First-principles data

Formula & Symmetry & Case & Functional & Average volume per atom [Å³/atom] & measured \\
\hline
CuAlCl$_{4}$ & I$\bar{4}$ & - & DFT (PBEsol) & 25 & CuAlCl4 (Pna21): volume = 25.06 Å³/atom (293 K, diffraction) \\
FeB-type TiSi & Pnma & -1% biaxial strain in the (001) plane & MACE-MPA-0 (machine-learned potential) & 15 & - \\
In$_{4}$Te$_{3}$ & R$\bar{3}$m & - & optB86b-vdW & 31 & In4Te3 (Pnnm): volume = 31.62 Å³/atom (diffraction) \\
Ga3BAs4 & P-4m2 & - & DFT (PBEsol) & 20 & - \\
V2TiReS8 & Pmm2 & - & rVV10 & 18 & - \\
Mo7Al & Cmmm & - & DFT (PBEsol) & 15 & - \\
Ti$_{4}$WRu$_{3}$ & P4/mmm & - & vdW-DF3-opt2 & 15 & - \\
ZrGaIn2 & I4/mmm & - & HSE06 hybrid DFT & 21 & - \\
Ag$_{2}$Te & P6$_{3}$/mmc & - & r2SCAN meta-GGA & 23 & Ag2Te (P21/c): volume = 22.58 Å³/atom (295 K, diffraction) \\
K$_{2}$H$_{2}$S & I4/mmm & - & r2SCAN meta-GGA & 20 & - \\
InGa$_{2}$Al$_{3}$As$_{4}$Sb$_{2}$ & Cm & - & DFT (PBEsol) & 26 & - \\
Sr$_{2}$BiSbO$_{6}$ & R$\bar{3}$ & - & r2SCAN meta-GGA & 15 & - \\
InAl$_{3}$P$_{2}$As$_{2}$ & Cm & - & GAM & 24 & - \\
FeSnSi & I4/mmm & - & r2SCAN meta-GGA & 16 & - \\
TiV$_{5}$ & P$\bar{3}$m1 & - & PET-MAD-S 1.6 (machine-learned potential) & 14 & - \\
Ti$_{3}$SbGa$_{2}$N$_{2}$ & P3m1 & - & r2SCAN+SOC & 16 & - \\
In3Ga2Al2Sb7 & I-4m2 & - & vdW-DF3-opt1 & 31 & - \\
Ga$_{2}$AlPAs$_{2}$ & Cm & - & DFT-LDA & 22 & - \\
SrAuBi & P63/mmc & - & r2SCAN meta-GGA & 30 & volume = 28.80 Å³/atom (diffraction) \\
Ga$_{2}$Al$_{2}$PSb$_{3}$ & Amm2 & - & r2SCAN+D4 & 27 & - \\
SrMgO$_{2}$ & P3$_{1}$21 & - & r2SCAN meta-GGA & 15 & - \\
AlBN$_{2}$ & P$\bar{4}$m2 & at a pressure of 7.5 GPa & LAK & 8 & - \\
K2Sr2AsP & P-4m2 & - & r2SCAN meta-GGA & 35 & - \\
SrMg$_{2}$La & P4/mmm & - & DFT (PBEsol) & 32 & - \\